Simulation summary

[r2SCAN] Y3ScO6 (#148): shear modulus = 68 GPa, Young's modulus = 179 GPa
[r2SCAN+rVV10] Rh2Si2Se (#194): magnetic moment = 0.00 μB/atom
[r2SCAN] Be2AlGe2N5 (#4): volume = 9.5 Å³/atom
[r2SCAN+U] KSrLaTi2ReO9 (#156): gain of a spin spiral over the lowest collinear order = 11.2 meV per magnetic atom, twist of the spin spiral = 431 ° per nm, period of the spin spiral = 8 Å, angle from collinear of the spiral's nearest spins that turn = 60 °
[r2SCAN] Hf3IrC2 (#63): magnetic moment = 0.00 μB/atom
[PBEsol] Cu3Sn (#51), (111) surface: work function = 4.33 eV
[r2SCAN] YRhSb (#189), (11-21) surface: surface energy = 0.97 J/m2
[r2SCAN] TlYNbO2 (#8): magnetic moment = 0.00 μB/atom
[r2SCAN] rock-salt CdS (Fm-3m): shear modulus = 39 GPa, Young's modulus = 100 GPa [expt.: CdS (P63mc): shear modulus = 15 GPa; CdS (hexagonal, P63mc): Young's modulus = 42 GPa (293 K, polycrystal average from single-crystal data)]
[PBEsol] W2MnB4 (#71): density = 12.12 g/cm³, energy above competing phases = 132 meV/atom, states at Fermi level = 0.42 per eV per atom
[r2SCAN+rVV10] MgGe2Se5 (#20): magnetic moment = 0.00 μB/atom
[r2SCAN] ZnHf2O5 (#9), (11-2) surface: surface energy = 1.14 J/m2
[r2SCAN+U] Ni3NbO6 (#15): calculated least direct gap = 0.81 eV
[PBEsol+DMFT at 600 K with a fixed double counting] MnTa9Nb2S6 (#28), double counting: fixed, bands: pbesol, kelvin: 600: magnetic ions' share of the states at the poorer edge of the gap by DMFT, taken as 0 if there is no gap or a wide band sets it = 0.00 %
[r2SCAN+U] Fe2OF4 (#38): bulk modulus = 118 GPa
[diffusion Monte Carlo on cohesion (with LDA's fixed nodes)] CsSrI3 (Cmcm): cohesive energy by diffusion Monte Carlo = 3.36 eV per atom
[r2SCAN+rVV10] Au2S (Pn-3m), no spin: volume = 24.1 Å³/atom [expt.: Au2S (Pn-3m): volume = 21.09 Å³/atom (diffraction)]
[r2SCAN] ZrReO4 (#109): bulk modulus = 236 GPa
[r2SCAN] Tl4O(CO3) (#4): volume = 21.2 Å³/atom
[r2SCAN] Sc3MoN5 (P-1): volume = 12.3 Å³/atom
[r2SCAN] Nb2Mn3Fe (#194): largest atomic moment = 2.44 μB, magnetisation = 0.00 T, size of the spin polarisation at Fermi level = 0.00 %, lead of parallel spins over the best other order = -78.8 meV per magnetic atom
[r2SCAN] NiAl3O6 (#1): formation energy = -2.71 eV/atom
[r2SCAN] SrTaSO7 (P-1): density = 5.23 g/cm³, energy above competing phases = 57 meV/atom, cohesive energy = 5.74 eV/atom
[r2SCAN] BeW2N4 (#160), (0001) surface (remark: may be polar): surface energy = 1.87 J/m2
[r2SCAN+U+rVV10] NiCoSnO5 (#14): calculated least direct gap = 0.10 eV
[r2SCAN] ordered Mg0.25Zn0.75S (#166): volume = 16.6 Å³/atom
[r2SCAN+rVV10] ScCr3As3 (#156): magnetic moment = 0.04 μB/atom
[PBEsol] Cu2Sb-type MnAlGe (P4/nmm): bulk modulus = 136 GPa
[r2SCAN+rVV10] Sc3Hf2Co2Pd4In2Sb3 (#119): magnetic moment = 0.00 μB/atom
[HSE06] Sc2Be2C2S (P63/mmc): calculated band gap = 1.19 eV
[r2SCAN+U] TiTcO4 (#109): density = 5.38 g/cm³, energy above competing phases = 8 meV/atom
[r2SCAN] Mn5Ge3C (#193): shear modulus = 75 GPa, Young's modulus = 186 GPa